First-principles data

PET-OMat-S (machine-learned potential) gives CsGdS$_{2}$ (space group No. 194) a cell volume per atom of 30 Å³ per atom. When CsGdS2 (P63/mmc) is measured, the volume is 29.35 Å³/atom (293 K, diffraction).

PBEsol gives MgPb$_{4}$S$_{5}$ (space group No. 166) a cell volume per atom of 24 Å³ per atom.

LDA gives D022 TaPd$_{3}$ (space group No. 139) a cell volume per atom of 14 Å³ per atom. Experiment gives it a volume of 15.01 Å³/atom (diffraction).

vdW-DF predicts that HfSnPtSe6 (space group P312) has a cell volume per atom of 28 Å³ per atom.

MACE-MPA-0 (machine-learned potential) predicts that WRu$_{4}$Al$_{3}$ (space group No. 139) has a cell volume per atom of 14 Å³ per atom.

MACE-MPA-0 (machine-learned potential) predicts that Fe$_{9}$Al$_{2}$Zn (space group No. 164) has a cell volume per atom of 12 Å³ per atom.

r2SCAN+rVV10 gives Cu2HgSiS4 (space group Pc) a cell volume per atom of 19 Å³ per atom.

Tersoff (force field) predicts that zincblende Si$_{0.5}$Ge$_{0.5}$ (at 4.5 gigapascals) has a cell volume per atom of 20 Å³ per atom.

PBEsol predicts that Pd3Pt5Ag (space group Imm2) has a cell volume per atom of 15 Å³ per atom.

HSE06 predicts that CaIrRuGe$_{2}$ (space group No. 119) has a cell volume per atom of 18 Å³ per atom.

r2SCAN+rVV10 gives barium tin tetrafluoride (space group No. 38) a cell volume per atom of 19 Å³ per atom.

MS0 predicts that ordered Ta$_{0.5}$Nb$_{0.5}$N (space group No. 174) has a cell volume per atom of 11 Å³ per atom.

HSE06 gives Ta2PtPd (space group Cmmm) (+1.5% biaxial strain in the (001) plane) a cell volume per atom of 16 Å³ per atom.

PBEsol gives BaCaBiAsO$_{6}$ (space group No. 146) a cell volume per atom of 14 Å³ per atom.

LDA gives ordered PbCdS$_{1.5}$Te$_{0.5}$ (space group No. 6) a cell volume per atom of 28 Å³ per atom.

r2SCAN+D3(BJ)-ATM predicts that Ag$_{2}$ScF$_{5}$ (space group No. 71) has a cell volume per atom of 14 Å³ per atom.

vdW-DF-cx gives SrAg$_{2}$Cu (space group No. 160) a cell volume per atom of 23 Å³ per atom.

r²SCAN gives HfTi$_{2}$Rh$_{2}$NiAl$_{3}$ (space group No. 38) a cell volume per atom of 15 Å³ per atom.

PET-OMat-S (machine-learned potential) predicts that Ba2Te2SeS (space group P1) (+2.4% biaxial strain in the (001) plane) has a cell volume per atom of 39 Å³ per atom.

PBEsol predicts that WNi$_{3}$Cd$_{2}$ (space group No. 123) has a cell volume per atom of 14 Å³ per atom.

optPBE-vdW predicts that Sc$_{2}$In$_{2}$N (space group No. 166) has a cell volume per atom of 19 Å³ per atom.

r2SCAN+rVV10 gives CoPt$_{3}$Al$_{4}$ (space group No. 146) (at 3 gigapascals) a cell volume per atom of 14 Å³ per atom.

HSE06 predicts that Ti$_{3}$Ga$_{5}$ (space group No. 47) has a cell volume per atom of 16 Å³ per atom.

r²SCAN predicts that CaSn$_{2}$Te$_{3}$ (space group No. 71) has a cell volume per atom of 33 Å³ per atom.